First-principles data

compound, space group, case, experiment, theory, result
YNI, C2/m, -, -, r2SCAN+rVV10, density 5.42 g/cm³; energy above competing phases 167 meV/atom; cohesive energy 5.00 eV/atom
La4IrP2Te, No. 166, -, -, "the learned potential PET-MAD, at its own relaxed structure and not DFT's", "volume in a learned potential, at its own relaxed structure 29.90 Å³ per atom; formation energy in a learned potential, at its own relaxed structures -1.526 eV per atom; energy above rivals in a learned potential, at its own relaxed structures 89 meV per atom"
magnesium cadmium antimonide (Mg2CdSb2), No. 156, -, -, r2SCAN+rVV10, density 5.15 g/cm³; energy above competing phases 10 meV/atom; cohesive energy 2.45 eV/atom
LiMnH2F6, P1, -, -, r2SCAN+rVV10, net magnetic moment 0.0 μB per atom
Pa2O5, P63/mmc, no spin, -, r2SCAN+U, bulk modulus 207 GPa
magnesium mercury fluoride (Mg2HgF6), No. 62, -, -, r2SCAN meta-GGA, volume 12 Å³ per atom
Mn(HF2)2, Fddd, -, -, r2SCAN+U+rVV10, largest atomic moment 4.36 μB; magnetisation 0.00 T; lead of parallel spins over the best other order -8 meV per magnetic atom
vanadium oxide (V2O5), No. 164, -, V2O5 (Pmmn): volume 12.91 Å³/atom (diffraction), r2SCAN meta-GGA, volume 19 Å³ per atom
rubidium gadolinium telluride (RbGdTe2), No. 166, -, -, DFT (PBE), formation energy -1.4 eV per atom
ordered RbNa0.5Li0.5Te, No. 129, -, -, HSE06 hybrid DFT, calculated least direct gap 2.92 eV
LiYSiO4, No. 14, -, -, r2SCAN meta-GGA, calculated least direct gap 5.52 eV
tantalum rhenium palladium selenide (Ta12Re4PdSe2), No. 139, non-spin-polarized, -, r2SCAN+rVV10, density 16.02 g/cm³; cohesive energy 7.84 eV/atom; states at Fermi level 0.714 per eV per atom
Mg2TeI2, No. 72, -, -, r2SCAN meta-GGA, net magnetic moment 0.0 μB per atom
hafnium titanium boride (Hf2TiB6), No. 191, -, -, r2SCAN meta-GGA, volume 9 Å³ per atom
Sc-Pb compound Sc2Pb, No. 62, -, -, r2SCAN meta-GGA, density 6.91 g/cm³; energy above competing phases 47 meV/atom; cohesive energy 4.11 eV/atom; states at Fermi level 0.58 per eV per atom
barium cobalt tantalum oxide (Ba2CoTaO6), No. 127, -, -, r2SCAN+U, volume 13 Å³ per atom